DFT results

YPt5Al2 (space group I4/mmm) by PET-OMat-S (machine-learned potential) (remark: without LO-TO splitting) -> highest Γ-point phonon frequency 338 cm-1
rhombohedral AlBN₂ (space group R3m), at 6 gigapascals by PBEsol -> average volume per atom 8.0 Å^3/atom
CsRb3Se2 (space group P-4m2) by HSEsol -> average volume per atom 43.4 Å^3/atom
1T-vanadium(IV) selenide, applied [11̄00]–[112̄0] shear of +3% by r²SCAN+D3(BJ) -> minimum optical phonon frequency ω_min at the Γ point (imaginary modes negative) 140.2 cm-1
rhombohedral CsIO₃ (space group R3m) by LDA -> calculated direct band gap 1.521 eV; vs experiment: band gap = 4.2 eV (powder)
MoRu3Al2 (space group P4/mmm) by SevenNet-l3i5 (machine-learned potential) -> E_form -0.46 eV per atom
monoclinic Al₂GeMgN₄ (space group Pm) by rSCAN -> average volume per atom 11.1 Å^3/atom
monoclinic PdS₄Se₂Ta₂ (space group C2/m) by LDA (remark: doubtful: it includes the strain energy of another functional's geometry) -> E_form -0.93 eV per atom
Ge2N2O (space group Cmc21), +3% uniaxial strain along [010] by LDA -> calculated direct band gap 2.832 eV
MgY2GeO6 (space group R-3) by G0W0+BSE -> refractive index at 589 nm including excitonic effects 1.998
trigonal Cd₃S₂Te₂Zn (space group P3m1), at 4.5 gigapascals by HSE06 -> unit cell dimension a 4.207 Å, c 13.86 Å, crystal density 5.644 g/cc, ⟨d_NN⟩ 2.491 Å, shortest Te–neighbor distance in the first coordination shell 2.593 Å, longest Te–neighbour distance in the first coordination sphere 2.768 Å
hexagonal NbTi₅ (space group P6/mmm) by PBEsol -> calculated bandgap energy 0.00 eV
rhombohedral Ba₂BiO₆Sc (space group R3̄), +2% biaxial strain parallel to (0001), zero out-of-plane strain by PBEsol (remark: without LO-TO splitting) -> highest Γ-point phonon frequency 651 cm-1
monoclinic AuKPRb (space group P2₁/m) by PBEsol -> bulk elastic modulus 23 GPa
cubic AgF₆Fr₂Ga (space group Fm3̄m), (111)-plane biaxial strain: -0.75% by r2SCAN -> elastic strain energy 0.479 meV per atom, ⟨σ_∥⟩ (tension positive) -0.585 GPa
monoclinic Cd₃PbSSe₃ (space group Cm) by HSE06 (remark: doubtful: it includes the strain energy of another functional's geometry) -> excess enthalpy over a mechanical mixture of I4̄2m PbCd₃Se₄ and I4̄2m PbCd₃S₄ 0.396 meV per atom